When ScAuGa (space group P-6m2) is calculated with MACE-MPA-0 (machine-learned potential), the formation enthalpy is -0.7 eV atom⁻¹.

We ran r2SCAN meta-GGA on GeSi6C (space group Amm2) (+1.5% axial strain along [001] at fixed cross-section) and found that its avg. NN distance rNN is 2.156 Å, its distance from germanium to the closest atom in its first coordination shell is 2.304 Å and its longest Ge bond length in the first coordination shell is 2.377 Å.

When TaTiNb4Ge4 (space group P4/m) is calculated with DFT (PBEsol), the atomic volume is 16 Å³ per atom.

When C5H4N2O3Se2 (space group P-1) is calculated with rVV10, the atomic volume is 12 Å³ per atom.

We ran HSE06+D3(BJ) on C10H6O6 (space group C2/c) (at 4.5 GPa) and found that its atomic volume is 8 Å³ per atom. Experimentally, C10H6O6 (C2/c) at ambient pressure has a volume of 10.47 Å³/atom (296 K, diffraction).

We ran LDA (VWN) on Ir2Ga2Ge (space group P-3m1) and found that its calculated band gap is 0.0 eV.

We ran PET-OMAD-S (machine-learned potential) on ordered Al0.125In0.375Ga0.5As0.75Sb0.25 (space group Pm) (remark: without LO-TO splitting) and found that its highest-frequency Γ mode without LO–TO splitting is 333 cm-1.

We ran N12 on CoSb2O6 (space group P-31m) and found that its Hill shear modulus is 60.19 GPa, its Hill Young's modulus EH is 158.3 GPa, its second-order elastic constant C11 is 302.7 GPa, its second-order elastic constant C12 is 155.7 GPa, its second-order elastic constant C13 is 76.01 GPa and its second-order elastic constant C33 is 163.8 GPa.